Ti₃N (space group R3̄c); r2SCAN+SOC; formation energy: -1.08 eV/atom
NbZr2TiN4 (space group Pmm2); PBEsol; average volume per atom: 10.8 Å³ per atom
InK₂TlCl₄ (space group P2/m); HSE06; average volume per atom: 33.2 Å³ per atom
RhPt (space group Pm-3m); LDA+SOC; DOS near EF (about ±0.2 eV): 1.775 states/eV per atom; average Fermi velocity: 2.832 10⁵ m/s
thortveitite (scandium disilicate) (space group C2/m); DD-RSH-CAM; theoretical min. direct gap: 8.932 eV
Sn₂Cd₂S₃Se (space group Cm); SevenNet-l3i5 (machine-learned potential); average volume per atom: 23.6 Å³ per atom
AlCa (space group P6₃/mmc); PBEsol (remark: doubtful); DOS near EF (about ±0.2 eV): 0.639 states/eV per atom
MoV₂TaO₆ (space group R3), at 2.5 GPa; optB88-vdW+U (remark: doubtful: the run may have ended in a false, metastable or unconverged electronic or spin state); total magnetic moment per atom: 0.47 μ_B/atom
W₃MoV₆ (space group Amm2); r2SCAN+D3(BJ); theoretical energy gap: 0.00 eV
MnBeZn2O4 (space group I-42m); PBEsol; isotropic shear modulus μ (Hill approximation): 50.86 GPa; modulus of elasticity (Hill average): 137.6 GPa; C11: 208.3 GPa; C12: 139.0 GPa; C13: 133.7 GPa; C33: 177.2 GPa
SnAu₂BaS₂Se₂ (space group C2); MACE-MPA-0 (machine-learned potential); formation energy: -0.73 eV/atom
B2 InPd, +0.8% uniaxial deformation along [110]; PBEsol; DOS near EF (about ±0.2 eV): 0.347 states/eV per atom; average Fermi velocity: 10.03 10⁵ m/s; strain energy Es: 0.218 meV/atom; axial stress under uniaxial loading (tensile positive): 0.740 GPa
HgLaAsO (space group P4/nmm); SCAN+rVV10; formation energy: -1.89 eV/atom
lithium aluminum selenide (space group P4̄m2); r2SCAN50; theoretical energy gap: 5.98 eV [experimental value: LiAlSe2 (Pna21): band gap = 3.6 eV (powder, optical band gap)]
LaMnSi (space group P4/nmm); PBEsol; ρ_calc: 6.223 g/cm3; mean distance to the closest neighbouring atom: 2.598 Å; a-axis lattice constant: 3.980 Å; length of lattice vector c: 7.476 Å; ⟨d⟩ from the Si site to its 4 NNs: 2.383 Å [experimental value: a = 4.181 Å]
Al₂GaCo₃ (space group P4/mmm); rSCAN; DOS near EF (about ±0.2 eV): 0.472 states/eV per atom